Simulation summary

When NbErO2 (space group R-3m, No. 166) is calculated with MACE-MPA-0 (machine-learned potential), the E_form is -2.32 eV atom⁻¹.

When GaInN2 (space group P-4m2, No. 115) (ε_biax = -2% in the (001) plane) is calculated with DFT (PBEsol) (remark: without LO-TO splitting), the highest-frequency Γ mode without LO–TO splitting is 635 cm-1.

We ran DFT (PBEsol) on Fe4YLu (space group F-43m, No. 216) and found that its V/N is 14.7 Å³/atom.

We ran GW (G0W0@PBE) on tetragonal TiPbO3 and found that its calculated electronic band gap is 3.79 eV.

We ran DFT (PBE) on ZnHg3 (space group Pm-3m, No. 221) (remark: doubtful: it includes the strain energy of another functional's geometry) and found that its E_form is 0.15 eV atom⁻¹.

When FeLi2Te2 (space group P-4m2, No. 115) ((001) in-plane biaxial strain of +1%, no out-of-plane cell relaxation) is calculated with DFT (r2SCAN) (remark: not the ground state; doubtful: so small a gap may close between the k-points), the calculated electronic band gap is 0.05 eV.

We ran DFT (PBEsol) on Zn3Mg2O5 (space group Imm2, No. 44) (ε_biax = +1% in the (010) plane) and found that its lattice parameter a is 3.265 Å, its cell length b is 15.94 Å, its c lattice constant is 4.606 Å, its theoretical density is 4.498 g/cm³, its mean nearest-neighbour distance is 1.978 Å and its shortest Zn nearest-neighbour distance is 1.975 Å.

We ran MACE-MPA-0 (machine-learned potential) on Nb2SnBa3O9 (space group P4/mmm, No. 123) and found that its E_form is -2.72 eV atom⁻¹.

When a two-dimensional structure of Hf2Se3S3 is calculated with DFT (r2SCAN) (remark: doubtful), the EA is 5.22 eV.

When ZnCuO2 (space group P3m1, No. 156) is calculated with DFT (PBE) (remark: without LO-TO splitting), the highest-frequency Γ mode without LO–TO splitting is 472 cm-1.

We ran DFT (r2SCAN) on KBBF (Be2KBO3F2) and found that its V/N is 11.6 Å³/atom. Experiment gives it a volume of 11.78 Å³/atom (diffraction).

We ran PET-OMat-S (machine-learned potential) on Al3Ga2ScN6 (space group Cm, No. 8) and found that its minimum optical phonon frequency ω_min at the Γ point (imaginary modes negative) is 142.6 cm-1.

We ran DFT (PBEsol) on CaPbO2 (space group P-6m2, No. 187) and found that its C13 is 56.49 GPa, its C33 is 247.9 GPa and its C44 is 31.80 GPa.

We ran DFT (PBEsol) on In5Ag7 (space group Imm2, No. 44) and found that its lattice parameter a is 3.144 Å, its cell length b is 27.81 Å, its c lattice constant is 5.232 Å, its theoretical density is 9.649 g/cm³, its mean nearest-neighbour distance is 2.886 Å and its shortest Ag nearest-neighbour distance is 2.873 Å.

When chalcopyrite SnZnAs2 is calculated with hybrid DFT (HSE06), the calculated electronic band gap is 0.74 eV. In the lab, SnZnAs2 (I-42d) shows a band gap of 0.7 eV (polycrystal, thermal gap from Arrhenius slope of high-temperature conductivity).

We ran PET-MAD-S 1.6+D3(BJ) (machine-learned potential) on NaK5Se3 (space group P-62m, No. 189) and found that its V/N is 34.2 Å³/atom.

When WZrO5 (space group Pmm2, No. 25) is calculated with DFT (r2SCAN), the calculated smallest direct gap is 2.170 eV.

When PbZrCa2O6 (space group P4/mmm, No. 123) is calculated with DFT (PBE), the CBM effective mass is 0.31 mₑ.

We ran DFT (PBEsol) on bcc Sb (remark: doubtful) and found that its V/N is 25.9 Å³/atom. Experiment gives Sb (R-3m) a volume of 30.20 Å³/atom (diffraction).

When a two-dimensional structure of CaI2 is calculated with DFT (PBEsol), the EA is 2.92 eV.

We ran GFN1-xTB (tight binding) on Ge-IV and found that its minimum optical phonon frequency ω_min at the Γ point (imaginary modes negative) is 75.33 cm-1.

When Sn2Ag3Au3 (space group Pm, No. 6) ([001]–[010] shear strain: +1.5%) is calculated with DFT (PBEsol), the elastic strain energy is 0.020 meV per atom and the τ_shear is 0.015 GPa.

When Zr2SrBaO6 (space group P4/mmm, No. 123) (ε_biax = -4.5% in the (001) plane) is calculated with SevenNet-0 (machine-learned potential), the elastic strain energy is 74.13 meV per atom and the average in-plane stress (tensile positive) is -19.09 GPa.

When Zr2Hf2Si3Ge (space group Pm, No. 6) is calculated with DFT (PBEsol), the V/N is 17.2 Å³/atom.

When ZrScH4 (space group R-3m, No. 166) is calculated with WC, the average DOS within approximately ±0.2 eV of the Fermi level is 0.253 states/eV per atom.

When NiPtIr2Si4 (space group Pm, No. 6) (ε_biax = -0.8% in the (100) plane) is calculated with PET-OMAD-S (machine-learned potential), the V/N is 13.7 Å³/atom.

When Sn4S5Se3 (space group Cm, No. 8) (Cm-type order, 50% pairs of dissimilar atoms) is calculated with PBE+D3(BJ), the calculated electronic band gap is 0.62 eV. As measured, SnS1.25Se0.75 (alloy, P-3m1) has an optical gap of 1.71 eV (300 K, piezoreflectance).

We ran rev-vdW-DF2 on Ge2SSe (space group Amm2, No. 38) and found that its V/N is 21.6 Å³/atom.

We ran HSE06@PBE on cristobalite-type BAsO4 (space group I-4) (-0.75% biaxial strain in the (110) plane) and found that its calculated smallest direct gap is 6.877 eV.

When LiFeF3 (space group Cmc21) (+2.4% biaxial strain in the (001) plane) is calculated with AM05, the magnetic moment per atom is 0.00 μB per atom.

When CdSeO3 (space group Pnma) (+3.38% shear strain between [010] and [100]) is calculated with DFT (PBEsol), the mean nearest-neighbour distance is 1.843 Å, the shortest Se nearest-neighbour distance is 1.728 Å and the first-shell Se bond distance (max.) is 1.744 Å.

When Ge5SSe2Te2 (space group Cm, No. 8) is calculated with revTPSS (remark: doubtful: it includes the strain energy of another functional's geometry), the E_form is -0.18 eV atom⁻¹.